BaSrLa2N2O2 in R3m, R3m order with 30% unlike pairs / DFT-PBEsol / volume 18.8 Å3/atom
NbPd2 in Immm, -1.2% biaxial strain in the (001) plane / r2SCAN+SOC / volume 15.4 Å3/atom
Zr3SnSe6Te2 in P1, at 2 GPa / r2SCAN+D3(BJ) / volume 26.4 Å3/atom
Co9AgSn2 intermetallic in P-3m1, no. 164 / DFT-PBEsol / volume 12.4 Å3/atom
CaZnSn4 intermetallic in Immm, no. 71 / PET-OMat-S (machine-learned potential) / volume 26.8 Å3/atom
tetragonal CsAuBr3 perovskite, ε_biax = -0.8% in the (001) plane / DFT-r2SCAN / volume 34.4 Å3/atom
C3H3BrO2 in Cmc2_1, no. 36, pressure: 4 GPa / MACE-MPA-0+D3(BJ) (machine-learned potential) / volume 11.3 Å3/atom; vs experiment: C3H3BrO2 (Cmc21) at ambient pressure: volume 12.01 Å³/atom (100 K, diffraction)
AuBiAs in P213 / DFT-PBEsol / volume 23.5 Å3/atom
magnesium manganese chloride Mg2MnCl6 in C2/m, no. 12, ferromagnetic / rev-vdW-DF2 / volume 22.1 Å3/atom
strontium platinum lithium antimonide Sr2Pt3LiSb4 in P-4m2, no. 115 / r2SCAN+SOC / volume 23.5 Å3/atom
lutetium hafnium titanium nitride LuHfTi2N4 in P2/m, no. 10 / DFT-r2SCAN / volume 10.9 Å3/atom
barium strontium titanium oxide BaSr2Ti3O9 in P4/mmm, no. 123, ε_biax = +0.5% in the (100) plane / DFT-r2SCAN / volume 12.3 Å3/atom
ZrCuGa intermetallic in P6_3/mmc, no. 194 / OFR2 / volume 16.2 Å3/atom
Ag4Cl2IBr in Fmm2, no. 42 / DFT-r2SCAN / volume 29.6 Å3/atom
lanthanum gold zinc silicide LaAuZn2Si in Imm2, no. 44 / DFT-r2SCAN / volume 19.3 Å3/atom
CH4N2Te in P21212, at 0.5 GPa / rVV10 / volume 13.2 Å3/atom
Hf3Zr2VN6 in P3m1 / PET-OMAD-S (machine-learned potential) / volume 11.0 Å3/atom
Hf2ZrGeO8 in Cmmm, no. 65 / DFT-PBEsol / volume 11.7 Å3/atom
mercury cadmium telluride HgCd3Te4 in R3m, no. 160 / DFT-HSE06 / volume 35.3 Å3/atom
NbSn2Se6 in C2/m, at 1.5 GPa / rev-vdW-DF2 / volume 24.3 Å3/atom
Ca2GeSe4 in P2_1/m, no. 11 / PET-OMAD-S (machine-learned potential) / volume 25.1 Å3/atom
ZrSn2S4Se2 in Cm / HSE06+D3 / volume 24.7 Å3/atom
CdScBi intermetallic in P4/nmm, no. 129 / DFT-PBEsol / volume 25.4 Å3/atom
potassium tin bromide K2SnBr6 in I4/m, no. 87 / DFT-r2SCAN / volume 33.2 Å3/atom